Calculated properties

Calculations on BaYPdNiO5 in P4mm with SOGGA yield an atomic volume of 12 Å^3/atom.
Calculations on KO2Cl in Cmcm with HSE06 hybrid DFT yield an atomic volume of 19 Å^3/atom. In the lab, it shows a volume of 18.07 Å³/atom (293 K, diffraction).
With DFT (PBEsol), we obtain for Pt3Ni2Al in Cmmm an atomic volume of 13 Å^3/atom.
With r2SCAN+SOC, we obtain for Pt7Al in Fm-3m (at 2 gigapascals) an atomic volume of 15 Å^3/atom.
With r2SCAN meta-GGA, we obtain for V3Pd2Pt in P4/mmm (under uniaxial strain of +0.8% in the [110] direction) an atomic volume of 14 Å^3/atom.
With DFT (PBEsol), we obtain for AgCuHgGeS4 in I-4 (under uniaxial strain of -3% in the [100] direction) an atomic volume of 21 Å^3/atom.
Calculations on WCrPd6 in Pmm2 with DFT (PBEsol) yield an atomic volume of 14 Å^3/atom.
Calculations on La3AuN3 in P4/mmm (under uniaxial strain of +1.5% in the [100] direction) with r2SCAN meta-GGA yield an atomic volume of 19 Å^3/atom.
Calculations on brownmillerite-type Sr2In2O5 (under uniaxial strain of -0.5% in the [010] direction) with SevenNet-0 (machine-learned potential) yield an atomic volume of 16 Å^3/atom. Experiment gives unstrained Sr2In2O5 (Ima2) a volume of 15.46 Å³/atom (diffraction).
With SevenNet-l3i5 (machine-learned potential), we obtain for ordered Ba0.25Sr0.75ZrO3 in P-42m an atomic volume of 15 Å^3/atom.
Calculations on ZrCuGa in P6_3/mmc with optB88-vdW yield an atomic volume of 17 Å^3/atom.
With DFT (PBEsol), we obtain for Ti5Al2C3 MAX phase an atomic volume of 13 Å^3/atom.
With r2SCAN meta-GGA, we obtain for Mg6SSeTe4 in P3m1 an atomic volume of 30 Å^3/atom.
With DFT-LDA, we obtain for Co2PtNiSi2 in P-4m2 an atomic volume of 12 Å^3/atom.
With DFT-LDA, we obtain for B2 ruthenium aluminide in Pm-3m (-0.8% (110) biaxial strain) an atomic volume of 13 Å^3/atom. Experiment gives unstrained RuAl (Pm-3m) a volume of 13.39 Å³/atom (diffraction).
With SevenNet-0 (machine-learned potential), we obtain for Ag3CuS2 in I4_1/a (-1.6% (001) biaxial strain) an atomic volume of 20 Å^3/atom. In experiments on unstrained Ag3CuS2 (I41/amd), the volume is 18.41 Å³/atom (diffraction).
With DFT (PBEsol), we obtain for Zr4GaSiC2 in P-6m2 an atomic volume of 16 Å^3/atom.
With DFT (PBEsol), we obtain for In7As4Sb3 in R3 an atomic volume of 31 Å^3/atom.
Calculations on Zn5Ir6Al in Immm (under uniaxial strain of -2% in the [100] direction) with r2SCAN+D3(BJ)-ATM yield an atomic volume of 13 Å^3/atom.
Calculations on HfNbCoSi2 in C2/m (+1.5% (010) biaxial strain) with DFT (PBEsol) yield an atomic volume of 15 Å^3/atom.
Calculations on Ir4Hg3Si in I4/mmm with vdW-DF-cx yield an atomic volume of 16 Å^3/atom.
With DFT (PBEsol), we obtain for Fe6Co in R-3m (at 1.5 gigapascals) an atomic volume of 11 Å^3/atom.
With optB88-vdW, we obtain for In2B2NAs3 in Amm2 an atomic volume of 19 Å^3/atom.
With PET-OMat-S (machine-learned potential), we obtain for ordered Ba0.5Ca0.5Mn2As2 in Pm (+1% (001) biaxial strain) an atomic volume of 21 Å^3/atom.
With r2SCAN meta-GGA, we obtain for FeZn6Ga6 in C2/m an atomic volume of 15 Å^3/atom.
With DFT (PBEsol), we obtain for ordered Hg0.25Cd0.75Te0.25Se0.75 in R3m an atomic volume of 30 Å^3/atom.
With MACE-MPA-0 (machine-learned potential), we obtain for hcp Cu in P63/mmc (+1.5% biaxial strain in the (0001) plane) an atomic volume of 12 Å^3/atom. Measurements on unstrained Cu (Fm-3m) find a volume of 11.60 Å³/atom (diffraction).
Calculations on TiTaRu2Si4 in P4mm with r2SCAN meta-GGA yield an atomic volume of 15 Å^3/atom.
With optB88-vdW, we obtain for C10H10CuN2S8 in P-1 an atomic volume of 13 Å^3/atom.
With r2SCAN+rVV10, we obtain for Fe3MnPtNi7 in Pmmm an atomic volume of 12 Å^3/atom.
Calculations on MgTcF6 in R-3 (at 5 gigapascals) with r2SCAN meta-GGA yield an atomic volume of 11 Å^3/atom.
With r2SCAN meta-GGA, we obtain for Cu4FeAl5 in P4/mmm an atomic volume of 13 Å^3/atom.